Task: estimate the DFT-PBE result for tetragonal Cd2Rh (#123) ((001)-plane biaxial strain: +1.6%).
Answer: average DOS within approximately ±0.2 eV of the Fermi level 0.391 states/eV per atom and mean carrier speed at the Fermi energy 7.009 10⁵ m/s

Q: What does DFT-PBEsol give for monoclinic RuPd3Pt2Si3 (#6) (under uniaxial strain of -0.75% in the [100] direction)?
A: The average DOS within approximately ±0.2 eV of the Fermi level is 0.408 states/eV per atom, the strain energy Es is 0.299 meV per atom and the axial stress under uniaxial loading (tensile positive) is -0.943 GPa.

Q: What does DFT-PBEsol give for monoclinic CoRu (#8)?
A: The average DOS within approximately ±0.2 eV of the Fermi level is 1.287 states/eV per atom, the spin polarisation near the Fermi level is 0.00 % and the highest spin magnetic moment among all atomic sites is 0.651 Bohr magnetons.

Q: What does DFT-PBE give for orthorhombic SnNi2Au (#40) (at the lattice parameters of AuCu2Sn)?
A: The average DOS within approximately ±0.2 eV of the Fermi level is 0.748 states/eV per atom.

Task: estimate the DFT-r2SCAN result for orthorhombic Ni2CoFe (#51) ((001)-plane biaxial strain: +1.6%).
Answer: average DOS within approximately ±0.2 eV of the Fermi level 0.582 states/eV per atom, spin polarisation near the Fermi level -57.07 % and highest spin magnetic moment among all atomic sites 3.017 Bohr magnetons

Q: What does DFT (LDA) give for WVS4 (P-6m2)?
A: The average DOS within approximately ±0.2 eV of the Fermi level is 0.504 states/eV per atom and the highest spin magnetic moment among all atomic sites is 0.000 Bohr magnetons.

Q: What does DFT-PBEsol give for AuSn4 (Ccce)?
A: The average DOS within approximately ±0.2 eV of the Fermi level is 0.409 states/eV per atom.

Q: What does DFT-PBE give for orthorhombic V2Nb2CN3 (#44) (under uniaxial strain of +1.5% in the [001] direction)?
A: The average DOS within approximately ±0.2 eV of the Fermi level is 0.501 states/eV per atom.

Task: estimate the DFT-r2SCAN result for orthorhombic NiSi (#59) (uniaxially strained by -2.25% along [100], zero transverse strain).
Answer: average DOS within approximately ±0.2 eV of the Fermi level 0.245 states/eV per atom, mean carrier speed at the Fermi energy 6.161 10⁵ m/s, strain energy Es 4.079 meV per atom and axial stress under uniaxial loading (tensile positive) -4.850 GPa

Task: estimate the DFT-r2SCAN result for Au3Cu (Pm-3m) (+1% uniaxial strain along [001]) (remark: doubtful).
Answer: average DOS within approximately ±0.2 eV of the Fermi level 0.318 states/eV per atom

Q: What does DFT-r2SCAN give for AlS (I4/mcm) (at 2 GPa) (remark: doubtful)?
A: The average DOS within approximately ±0.2 eV of the Fermi level is 0.059 states/eV per atom.

Q: What does DFT-PBE give for rhombohedral GaIn3Sb4 (#160) (remark: doubtful)?
A: The average DOS within approximately ±0.2 eV of the Fermi level is 0.028 states/eV per atom.

Q: What does GFN1-xTB (tight binding) give for tetragonal Si5C (#119) (under uniaxial strain of +2% in the [001] direction)?
A: The average DOS within approximately ±0.2 eV of the Fermi level is 0.076 states/eV per atom, the strain energy Es is 2.544 meV per atom and the axial stress under uniaxial loading (tensile positive) is 2.290 GPa.

Measurements on FeRbCl3 (P63/mmc) find an ordered moment of 2 μB (for Fe, 1.6 K, neutron powder diffraction).
Q: What does DFT-PBEsol give for hexagonal FeRbCl3 (#194)?
A: The average DOS within approximately ±0.2 eV of the Fermi level is 0.990 states/eV per atom, the spin polarisation near the Fermi level is -100 % and the highest spin magnetic moment among all atomic sites is 3.463 Bohr magnetons.

Q: What does DFT-PBEsol give for FeB-type ZrSi ((001)-plane biaxial strain: -1.6%)?
A: The average DOS within approximately ±0.2 eV of the Fermi level is 0.267 states/eV per atom, the strain energy Es is 9.493 meV per atom and the average in-plane stress (tensile positive) is -5.603 GPa.

Task: estimate the DFT-r2SCAN result for trigonal TaC (#156).
Answer: average DOS within approximately ±0.2 eV of the Fermi level 0.412 states/eV per atom

Task: estimate the DFT-PBEsol result for monoclinic TaTiC2 (#12) (uniaxially strained by +2.25% along [001], zero transverse strain).
Answer: average DOS within approximately ±0.2 eV of the Fermi level 0.293 states/eV per atom, strain energy Es 8.767 meV per atom and axial stress under uniaxial loading (tensile positive) 12.46 GPa

Q: What does DFT (LDA) give for tetragonal NbScC2 (#123)?
A: The average DOS within approximately ±0.2 eV of the Fermi level is 0.174 states/eV per atom and the mean carrier speed at the Fermi energy is 4.651 10⁵ m/s.

In the lab, Fe0.5Co0.5 (alloy) shows an ordered moment of 2.9 μB (for Fe, neutron diffraction).
Task: estimate the DFT-PBE result for rhombohedral FeCo (#166).
Answer: average DOS within approximately ±0.2 eV of the Fermi level 1.274 states/eV per atom, mean carrier speed at the Fermi energy 2.784 10⁵ m/s, spin polarisation near the Fermi level -22.59 % and highest spin magnetic moment among all atomic sites 2.318 Bohr magnetons

Task: estimate the optB88-vdW result for monoclinic Zr3Hf2N5 (#12) ((010)-plane biaxial strain: +1.2%).
Answer: average DOS within approximately ±0.2 eV of the Fermi level 0.322 states/eV per atom

Task: estimate the DFT-r2SCAN result for orthorhombic Ti2TaHfSi4 (#47).
Answer: average DOS within approximately ±0.2 eV of the Fermi level 0.511 states/eV per atom

Task: estimate the RPBE result for tetragonal Ni3Pt3FeMn (#115).
Answer: average DOS within approximately ±0.2 eV of the Fermi level 0.609 states/eV per atom, spin polarisation near the Fermi level -32.94 % and highest spin magnetic moment among all atomic sites 3.810 Bohr magnetons

Task: estimate the DFT (LDA) result for tetragonal SnPbLa2O6 (#123) (remark: doubtful).
Answer: average DOS within approximately ±0.2 eV of the Fermi level 0.288 states/eV per atom

Task: estimate the DFT-r2SCAN result for tetragonal HgInNaK (#129).
Answer: average DOS within approximately ±0.2 eV of the Fermi level 0.531 states/eV per atom

Q: What does r2SCAN+D3(BJ) give for hexagonal NbWO4 (#187) ((0001)-plane biaxial strain: -2%)?
A: The average DOS within approximately ±0.2 eV of the Fermi level is 0.429 states/eV per atom.

Q: What does vdW-DF-C09 give for rhombohedral BAlSb2 (#160) ((0001)-plane biaxial strain: +1%) (remark: doubtful: the average over energy may be far from the value at the Fermi level itself, and can even change the other way)?
A: The average DOS within approximately ±0.2 eV of the Fermi level is 0.033 states/eV per atom.

Task: estimate the DFT-PBE result for cubic ZrCoCe2O6 (#225).
Answer: average DOS within approximately ±0.2 eV of the Fermi level 1.457 states/eV per atom, spin polarisation near the Fermi level 99.98 % and highest spin magnetic moment among all atomic sites 1.132 Bohr magnetons

Q: What does DFT-PBE give for SiSn (P-3m1)?
A: The average DOS within approximately ±0.2 eV of the Fermi level is 0.304 states/eV per atom, the VRH shear modulus G is 20.18 GPa, the polycrystalline Young's modulus (Hill) is 53.30 GPa, the elastic stiffness coefficient c11 is 67.44 GPa, the elastic stiffness coefficient c12 is 38.40 GPa and the elastic stiffness coefficient c13 is 32.93 GPa.

Task: estimate the DFT-r2SCAN result for orthorhombic SnPb5CaGeO2 (#38).
Answer: average DOS within approximately ±0.2 eV of the Fermi level 0.191 states/eV per atom

Q: What does PW91 give for trigonal NiPtFe (#156) ((0001)-plane biaxial strain: +1%)?
A: The average DOS within approximately ±0.2 eV of the Fermi level is 0.958 states/eV per atom, the mean carrier speed at the Fermi energy is 3.688 10⁵ m/s, the spin polarisation near the Fermi level is -60.27 %, the highest spin magnetic moment among all atomic sites is 2.823 Bohr magnetons, the strain energy Es is 3.074 meV per atom and the average in-plane stress (tensile positive) is 3.792 GPa.

Task: estimate the rev-vdW-DF2 result for cubic AlIr3 (#221).
Answer: average DOS within approximately ±0.2 eV of the Fermi level 1.042 states/eV per atom and mean carrier speed at the Fermi energy 3.313 10⁵ m/s

Task: estimate the DFT-PBEsol result for TaWC2 (P4/mmm).
Answer: average DOS within approximately ±0.2 eV of the Fermi level 0.394 states/eV per atom and mean carrier speed at the Fermi energy 8.393 10⁵ m/s